DFT results

CaSn2Pb2S5 (Imm2) was studied in HSE06 (remark: doubtful: the cell and its end members may not have kept one structure), where its mixing energy relative to CaPb4S5 and CaSn4S5 in the Immm structure equals 1.744 meV atom⁻¹. Ba2Pd (I4/mmm) (on the lattice of Sr2Pd) was studied in r²SCAN (remark: without LO-TO splitting), where its highest-frequency Γ mode without LO–TO splitting equals 117 cm-1. ordered Ca2N2Se0.5S0.5 (C2) was studied in r²SCAN, where its average distance from S to its 6 nearest neighbors equals 2.823 angstrom and its average distance from Se to its 6 nearest neighbors equals 2.883 angstrom. Within r²SCAN, ordered MgSn0.5Ge0.5Se3 (R3) is found to have a mean atomic volume of 24 A^3/atom. Within PBEsol, La2Bi2O4SeS (Pm) is found to have a ΔH_f of -2.1 eV atom⁻¹. ScAuTe2 (R-3m) was studied in SCAN, where its ΔH_f equals -0.8 eV atom⁻¹. Within r²SCAN, V5NbC2N4 (Amm2) (keeping the Ta5NbC2N4 lattice) is found to have an electron-phonon coupling constant λ of 0.609 and a mean free path of electrons at room temperature of 2.706 nm. Within HSE06, ZnMoN2 (P6_3/mmc) ((10-10)-plane biaxial strain: +1.5%) is found to have a computed E_g of 0.8 eV. InGaSSe (P3m1) (-0.75% biaxial strain in the (0001) plane) was studied in PET-OMAD-S+D3(BJ) (machine-learned potential), where its E(ε) − E(0) equals 0.903 meV atom⁻¹ and its ⟨σ_∥⟩ (tension positive) equals -0.832 GPa. LaCu4Ga (Cmmm) was studied in PBEsol, where its mean atomic volume equals 16 A^3/atom. Experimentally, unstrained CaO (Fm-3m) has a highest zone-centre phonon of 311 cm⁻¹. CaO (P63/mmc) (+0.75% biaxial strain in the (0001) plane) was studied in PBEsol (remark: without LO-TO splitting), where its highest-frequency Γ mode without LO–TO splitting equals 516 cm-1. Within PBEsol, Nb5WC3N3 (P3m1) is found to have an intrinsic resistivity at 300 K of 23 micro-ohm cm.